Q: What does DFT-r2SCAN give for InGa₃P₂Sb₂ in P3m1?
A: The lowest ω_opt(Γ) (< 0 if imaginary) is 39.96 cm⁻¹.

Task: estimate the DFT-r2SCAN result for Nb₂PtSi₂ (niobium platinum silicide) in Immm (using the Nb₂NiSi₂ cell parameters).
Answer: theoretical energy gap 0.0 eV

Task: estimate the DFT-PBEsol result for intermetallic AuSn₂In in P4/mmm.
Answer: elastic-constant Debye temperature TD 100.9 K

Task: estimate the PET-OMat-S (machine-learned potential) result for In₄Ga₂P₃As₃ in P3m1 (under an applied pressure of 4 GPa) (remark: without LO-TO splitting).
Answer: highest phonon wavenumber at q = 0 (without LO–TO splitting) 366 cm⁻¹

Task: estimate the optB88-vdW result for V₄GaC₂P in P6̄m2.
Answer: formation energy from the elements -0.7 eV atom⁻¹

Task: estimate the DFT-HSE06 result for TiMoCu in P4/nmm (+1.5% biaxial strain in the (100) plane).
Answer: DOS near EF (about ±0.2 eV) 0.384 states/eV per atom

Task: estimate the DFT-HSE06 result for TaPt in Cmcm (-3% biaxial strain in the (010) plane).
Answer: cell volume per atom 16 Å³/atom

Task: estimate the DFT-PBEsol result for BaSrCdAs₂ (barium strontium cadmium arsenide) in Cmc2₁ (remark: doubtful).
Answer: static dielectric constant ε0 18

Q: What does DFT (LDA) give for 3R-CuAlO₂ (ε_biax = +3% in the (101̄0) plane)?
A: The lowest ω_opt(Γ) (< 0 if imaginary) is 162.2 cm⁻¹, the mean clamped-ion dielectric constant is 5.706 and the isotropically averaged refractive index n(λ → ∞) is 2.389.
When unstrained CuAlO2 (R-3m) is measured, the electronic permittivity is 5.1 (single crystal, in the basal plane, fit to refractive-index dispersion from interference fringes).

Q: What does DFT-HSE06 give for intermetallic Ta₁₀NiIr in P1̄?
A: The theoretical energy gap is 0.0 eV.

Q: What does r2SCAN+D3(BJ) give for RbLiSnCl6 in P312 (at 2 GPa)?
A: The static dielectric constant ε0 is 6.

Q: What does vdW-DF-cx give for AlNbO₄ (aluminum niobium oxide) in Pnc2 (uniaxial strain ε = +2.4% along [100])?
A: The cell volume per atom is 10 Å³/atom.

Q: What does DFT-r2SCAN give for intermetallic NbAu₅ in Cmmm?
A: The mass density is 16.91 g cm⁻³, the nearest-neighbor distance averaged over all atoms is 2.808 angstrom, the a-axis lattice constant is 4.391 angstrom, the length of lattice vector b is 12.01 angstrom, the c-axis length is 4.016 angstrom and the average of the 12 shortest interatomic distances from the Au site is 2.931 angstrom.

Q: What does optB88-vdW give for intermetallic MgRhAgGa in F4̄3m?
A: The lowest ω_opt(Γ) (< 0 if imaginary) is 107.3 cm⁻¹.

Q: What does HSE06+D3 give for SbF3 in Cmcm?
A: The theoretical smallest direct gap is 5.167 eV.

Q: What does DFT-HSE06 give for ScInW₂O₈ (scandium indium tungsten oxide) in P3̄m1 (under an applied pressure of 2 GPa)?
A: The theoretical energy gap is 3.9 eV.